DFT results

[hybrid DFT (HSE06)] Ba2CuScO4 [P4/mmm, tetragonal]: calculated lowest direct bandgap = 3.53 eV
[hybrid DFT (HSE06)] SrCa2O3 [Immm]: calculated lowest direct bandgap = 5.16 eV, calculated energy gap including spin-orbit interaction = 5.05 eV
[hybrid DFT (HSE06)] Ga4GeSb2Se [I-42m, tetragonal]: calculated lowest direct bandgap = 0.72 eV
[hybrid DFT (HSE06)] InAl2P3 [Imm2]: calculated lowest direct bandgap = 2.32 eV, calculated energy gap including spin-orbit interaction = 2.19 eV
[hybrid DFT (HSE06)] sphalerite (ZnS): calculated lowest direct bandgap = 3.38 eV [measured: band gap = 3.68 eV (cubic, 298 K)]
[hybrid DFT (HSE06)] Mg2Si2AsP3 [C2]: calculated lowest direct bandgap = 1.93 eV, calculated energy gap including spin-orbit interaction = 1.92 eV
[hybrid DFT (HSE06)] CaMg5Sb4 [P-3m1, trigonal]: calculated lowest direct bandgap = 1.90 eV
[hybrid DFT (HSE06)] BaTi2O5 [C2]: calculated lowest direct bandgap = 4.21 eV, calculated energy gap including spin-orbit interaction = 3.68 eV [measured: optical gap = 3.4 eV (roughly, at an unstated temperature, from the optical absorption edge, on a single crystal)]
[hybrid DFT (HSE06)] Ga4SnO8 [C2/m, monoclinic]: calculated lowest direct bandgap = 4.09 eV, calculated energy gap including spin-orbit interaction = 4.05 eV
[hybrid DFT (HSE06)] Zr3SiO8 [I-42m, tetragonal]: calculated lowest direct bandgap = 5.86 eV
[hybrid DFT (HSE06)] Zn4SeS3 [I-42m]: calculated lowest direct bandgap = 3.09 eV, calculated energy gap including spin-orbit interaction = 3.03 eV
[hybrid DFT (HSE06)] MgZr4O9 [C2/m]: calculated lowest direct bandgap = 5.37 eV, calculated energy gap including spin-orbit interaction = 5.31 eV
[hybrid DFT (HSE06)] MgB2O4 [C2/c]: calculated lowest direct bandgap = 9.00 eV
[hybrid DFT (HSE06)] chalcopyrite CdSiAs2 [I-42d]: calculated lowest direct bandgap = 1.51 eV, calculated energy gap including spin-orbit interaction = 1.47 eV [measured: band gap = 1.55 eV (chalcopyrite), band gap = 1.6 eV (chalcopyrite, 298 K)]
[hybrid DFT (HSE06)] ZnAlAsSe [Pmn21, orthorhombic]: calculated lowest direct bandgap = 2.49 eV, calculated energy gap including spin-orbit interaction = 2.41 eV
[hybrid DFT (HSE06)] In2AlN3 [Cmc21]: calculated lowest direct bandgap = 2.06 eV, calculated energy gap including spin-orbit interaction = 2.06 eV
[hybrid DFT (HSE06)] WMo3Se8 [P-6m2]: calculated lowest direct bandgap = 1.59 eV
[DFT (r2SCAN)] Cd4OS3 [I-42m, tetragonal]: calculated lowest direct bandgap = 0.94 eV
[hybrid DFT (HSE06)] CdGaON [Pca21, orthorhombic]: calculated lowest direct bandgap = 1.68 eV
[hybrid DFT (HSE06)] Sr3ZnNb2O9 [P-3m1, trigonal]: calculated lowest direct bandgap = 4.62 eV
[hybrid DFT (HSE06)] RaGeS3 [P21/c, monoclinic]: calculated lowest direct bandgap = 3.57 eV
[hybrid DFT (HSE06)] Ca2YNbO6 [P21/c, monoclinic]: calculated lowest direct bandgap = 5.11 eV, calculated energy gap including spin-orbit interaction = 5.03 eV
[hybrid DFT (HSE06)] KGdThTe6 [Amm2]: calculated lowest direct bandgap = 0.53 eV
[hybrid DFT (HSE06)] CaC2S2O6F6 [R-3, rhombohedral]: calculated lowest direct bandgap = 8.72 eV